DFT results

Calculations on O2Si in C2/c (-1.6% biaxial strain in the (010) plane) with PBEsol yield a theoretical smallest direct gap of 5.505 eV. Measurements on unstrained O2Si (P42/mnm) find an optical gap of 8.75 eV (single crystal, 290 K, optical absorption threshold).

With PBEsol, we obtain for ordered Sn0.5Ge1.5SiN4 in Pm (+0.8% uniaxial strain along [010]) a theoretical smallest direct gap of 2.145 eV.